[HSEsol] InGaAlAs3 (P3m1), (11-20) surface, 6.2 Å film: theoretical smallest direct gap = 1.164 eV
[HSE06@PBE] orthorhombic sodium borofluoride(001) surface, slab thickness = 13.7 Å: theoretical smallest direct gap = 10.34 eV
[HSE06@PBE] HfSiC2 (R3m): theoretical smallest direct gap = 2.117 eV
[HSE06@PBE] α-gallium sesquioxide(0001) surface (R-3c), slab thickness = 4.5 Å: theoretical smallest direct gap = 3.923 eV; vs experimental value: bulk Ga2O3 (corundum, R-3c): smallest direct gap = 5.32 eV
[HSE06@PBE] Zn3SSe2 (Cmc2_1): theoretical smallest direct gap = 2.738 eV
[HSE06@PBE] Ba2HfO4 (I4/mmm): theoretical smallest direct gap = 5.244 eV
[BLYP] α-As2Te3 (C2/m), (100) surface, 20.9 Å film: theoretical smallest direct gap = 0.711 eV; vs experimental value: bulk As2Te3 (monoclinic, C2/m): band gap = 1.0 eV (0 K)
[DFT-HSE06] B1 cadmium monoxide(001) surface, slab thickness = 14.1 Å: theoretical smallest direct gap = 2.321 eV; vs experimental value: bulk CdO (Fm-3m): smallest direct gap = 2.3 eV (approximate)
[HSE06@PBE] In2TeSe (Cm), 2D sheet, 1-layer: theoretical smallest direct gap = 2.156 eV
[DFT (LDA)] 3R-moly disulfide: theoretical smallest direct gap = 1.770 eV
[DFT-PBEsol] boron nitride (P-6m2), 2D sheet, layer count 2: theoretical smallest direct gap = 4.451 eV; vs experimental value: BN (hexagonal (layered), P63/mmc): smallest direct gap = 6.42 eV (film, 300 K, photocurrent excitation spectroscopy)
[revPBE] 3C-SiC (F-43m): theoretical smallest direct gap = 4.583 eV; vs experimental value: smallest direct gap = 6.0 eV (cubic, 300 K)
[PBEsol+D3(BJ)] CaCd2P2(11-20) surface (P-3m1), slab thickness = 8.6 Å: theoretical smallest direct gap = 0.695 eV; vs experimental value: bulk CaCd2P2 (P-3m1): band gap = 1.58 eV (powder, photoluminescence)
[SCAN] Bi3SbSe3Te3(010) surface (Cm), slab thickness = 8.5 Å: theoretical smallest direct gap = 1.028 eV
[PBE+D3(BJ)] rock salt aluminium nitride: theoretical smallest direct gap = 5.613 eV; vs experimental value: AlN (F-43m): smallest direct gap = 5.93 eV (film, spectroscopic ellipsometry)
[PBE+D3(BJ)] NaLiNb2Br12 (Pc), sheet, 1 layer: theoretical smallest direct gap = 1.485 eV
[HSE06@PBE] Bi2SSeTe (R3m), sheet, 2 layers: theoretical smallest direct gap = 0.850 eV
[DFT-HSE06] FeC2N2Te2 (C2/m), sheet, 1 layer: theoretical smallest direct gap = 2.987 eV
[HSE06@PBE] Ga3NO3(0001) surface (P6_3/m), slab thickness = 4.7 Å: theoretical smallest direct gap = 2.134 eV
[HSE06@PBE] CsKS(110) surface (F-43m), slab thickness = 13.7 Å: theoretical smallest direct gap = 2.736 eV
[PBE+D3(BJ)] Bi2BrI5 (Cm), sheet, 1 layer: theoretical smallest direct gap = 2.646 eV
[HSE06@PBE] AlB2N3(010) surface (Cm), slab thickness = 4.0 Å: theoretical smallest direct gap = 2.584 eV
[HSE06@PBE] Ir2SbAsS2 (P21), (001) surface, 5.9 Å film: theoretical smallest direct gap = 0.987 eV
[DFT (LDA)] Sc2AlN3(100) surface (Cmc2_1), slab thickness = 5.3 Å: theoretical smallest direct gap = 0.876 eV
[DFT-HSE06] ScAlN2 (P4/mmm), (110) surface, 19.3 Å film: theoretical smallest direct gap = 2.140 eV
[DFT-PBEsol] B4 magnesium selenide(10-10) surface, slab thickness = 14.6 Å: theoretical smallest direct gap = 2.535 eV; vs experimental value: bulk MgSe (zinc blende, F-43m): band gap = 4.05 eV (300 K)
[DFT-PBE] bismuth monophosphide(11-20) surface (R3m), slab thickness = 12.2 Å (remark: doubtful): theoretical smallest direct gap = 0.660 eV
[DFT-PBEsol] Ga4AlAs5(11-20) surface (Cm), slab thickness = 6.0 Å: theoretical smallest direct gap = 0.470 eV; vs experimental value: Al0.2Ga0.8As (alloy, F-43m): band gap = 1.76 eV (film, low temperature, -400 mV bias, photocurrent onset)
[DFT (LDA)] wurtzite indium monoarsenide(10-10) surface, slab thickness = 7.4 Å: theoretical smallest direct gap = 0.783 eV; vs experimental value: InAs (wurtzite, P63mc): band gap = 0.44 eV (nanostructure, 300 K, polarized photocurrent spectroscopy)
[HSEsol] cubic ceric oxide(111) surface, slab thickness = 9.5 Å: theoretical smallest direct gap = 3.498 eV; vs experimental value: bulk CeO2 (cubic fluorite, Fm-3m): smallest direct gap = 3.27 eV (powder, UV-vis absorption)
[DFT-PBEsol] Sn2GeSi(11-20) surface (R3m), slab thickness 8.7 Å, H-passivated: theoretical smallest direct gap = 0.943 eV
[AM05] GaAlSb2 (R3m): theoretical smallest direct gap = 0.303 eV